First-principles data

Crystal & Symmetry & System & Functional & Result & measured \\
\hline
Ba2BeP2 & Ibam & - & r2SCAN & theoretical density 4.27 g/cm^3; energy relative to the most stable decomposition products -13 meV atom⁻¹; cohesive energy per atom 3.99 eV atom⁻¹ & - \\
K$_{3}$Nb$_{2}$W$_{2}$O$_{12}$ & P$\bar{4}$m2 & - & PBE & atomic volume 13.2 A^3/atom & - \\
KYbSi$_{2}$O$_{6}$ & C2/c & - & PBEsol & ΔE(f → empty bands) in the Hubbard-I limit 8.0 eV & - \\
Ca$_{2}$CoFeO$_{6}$ & P2$_{1}$/c & - & r2SCAN+U & ΔE$_{f}$ -2.06 eV atom⁻¹ & - \\
Re3SiAs6 & Fmm2 & - & HISS & calculated electronic band gap at the HISS level 1.65 eV; calculated excess of the smallest direct bandgap over the fundamental bandgap at the HISS level 0.13 eV & - \\
Cs2SrF4 & I4/mmm & - & HSE06 & atomic volume 24.4 A^3/atom & - \\
Rb$_{2}$AuBi & Cmcm & - & r2SCAN+rVV10 & atomic volume 38.4 A^3/atom & - \\
BiInO3 & R-3 & - & r2SCAN+rVV10 & atomic volume 15.6 A^3/atom & BiInO3 (Pna21): volume 13.99 Å³/atom (diffraction) \\
Rb3TaS4 & Pnma & - & r2SCAN & clamped-ion permittivity ε$_{∞}$ computed with the r2SCAN functional 3.44 & - \\
Ni$_{2}$NbO$_{3}$F$_{3}$ & Pmn2$_{1}$ & - & r2SCAN+U & maximum local magnetic moment 1.72 μB; μ$_{0M}$ 0.00 T; E(lowest non-FM order) − E(FM) -3 meV per magnetic atom & - \\
RbVMoCl$_{6}$ & P3m1 & - & r2SCAN+U & total magnetic moment per atom 0.00 μB/atom & - \\
CaInAlTe$_{4}$ & I$\bar{4}$ & - & HSEsol & calculated band gap 2.63 eV & - \\
Fe5B & Cmcm & - & r2SCAN & theoretical density 7.62 g/cm^3; energy relative to the most stable decomposition products 27 meV atom⁻¹; cohesive energy per atom 5.01 eV atom⁻¹; density of states at the Fermi energy 0.47 per eV per atom & - \\
double perovskite Cs$_{2}$AgSbCl$_{6}$ & - & - & PBE & calculated smallest valence-to-conduction band separation at the same k-point 2.36 eV & - \\
Bi2Si2O7 & P21/m & - & r2SCAN & atomic volume 13.9 A^3/atom & - \\
Tl3GaF6 & C2/m & - & r2SCAN+rVV10 & ΔE$_{f}$ -2.38 eV atom⁻¹ & - \\
AgAuBr$_{3}$Cl & C2 & - & HSE06 & calculated smallest valence-to-conduction band separation at the same k-point 1.69 eV & - \\
LaOs$_{3}$B$_{2}$ & P6/mmm & non-spin-polarized & r2SCAN & modulus of rigidity (G) 122 GPa; elastic modulus 317 GPa & - \\
ThUOs$_{2}$ & R$\bar{3}$m & - & PBE & theoretical density 15.77 g/cm^3; energy relative to the most stable decomposition products 8 meV atom⁻¹; cohesive energy per atom 7.53 eV atom⁻¹; density of states at the Fermi energy 0.66 per eV per atom & - \\
SrBeGe & P6$_{3}$/mmc & - & r2SCAN & total magnetic moment per atom 0.00 μB/atom & - \\
tetragonal CeC2 & I4/mmm & - & PBE & ΔE$_{f}$ -0.16 eV atom⁻¹ & formation enthalpy -97.1 kJ/mol (tetragonal, 298 K) \\
AlV$_{5}$O$_{10}$ & P$\bar{1}$ & - & r2SCAN+U & theoretical density 4.58 g/cm^3; energy relative to the most stable decomposition products 13 meV atom⁻¹ & - \\
KLa$_{2}$NbO$_{6}$ & P2$_{1}$/c & - & r2SCANh & ΔE$_{f}$ -3.23 eV atom⁻¹ & - \\
Li$_{2}$LaPt$_{2}$As$_{2}$ & R$\bar{3}$m & - & r2SCAN & ΔE$_{f}$ -1.06 eV atom⁻¹ & - \\
PbF$_{2}$ & Fm$\bar{3}$m & - & r2SCANh & calculated smallest valence-to-conduction band separation at the same k-point 5.82 eV; theoretical density 7.88 g/cm^3 & band gap 5.84 eV (298 K, reflectance), density 7.74 g/cm³ (fluorite, single crystal, 296.55 K) \\
Ca$_{4}$FeSe$_{5}$ & R$\bar{3}$m & - & r2SCAN & maximum local magnetic moment 3.52 μB; μ$_{0M}$ 0.00 T & - \\
Ti2Ni5Pt & I4/mmm & - & PBE & theoretical density 9.73 g/cm^3; energy relative to the most stable decomposition products 16 meV atom⁻¹; cohesive energy per atom 5.54 eV atom⁻¹; density of states at the Fermi energy 0.24 per eV per atom & - \\
CsOH·2H2O & I4mm & - & r2SCAN+rVV10 & atomic volume 10.7 A^3/atom & CsH5O3 (Pca21): volume 11.31 Å³/atom (diffraction) \\
K$_{2}$CrMoO$_{2}$F$_{4}$ & C2/m & - & PBE & atomic volume 14.9 A^3/atom & - \\
LiIn & P6$_{3}$/mmc & - & r2SCAN & K$_{0}$ 35 GPa & LiIn (NaTl type, Fd-3m): bulk modulus 39 GPa \\
GdPt$_{2}$Ge$_{2}$ & P2$_{1}$/c & - & r2SCAN & theoretical density 12.34 g/cm^3; cohesive energy per atom 5.58 eV atom⁻¹; density of states at the Fermi energy 0.35 per eV per atom & - \\
Na$_{2}$CrS$_{2}$ & Cmc2$_{1}$ & - & r2SCAN & calculated smallest valence-to-conduction band separation at the same k-point 1.80 eV & - \\